HISS gives In$_{4}$NPAs$_{2}$ (R3m) (+1% uniaxial deformation along [1$\bar{1}$00]) a volume of 23.9 Å³/atom. r²SCAN gives rhombohedral barium titanate (+2.25% uniaxial deformation along [11$\bar{2}$0]) a volume of 13.2 Å³/atom. Experimentally, unstrained BaTiO3 (R3m) has a volume of 12.83 Å³/atom (diffraction). PET-OMAD-S (machine-learned potential) gives AgCuSr$_{2}$ (P4/mmm) a volume of 26.8 Å³/atom. GGA-PBEsol predicts that Ga2CO (R-3m) has a volume of 11.0 Å³/atom.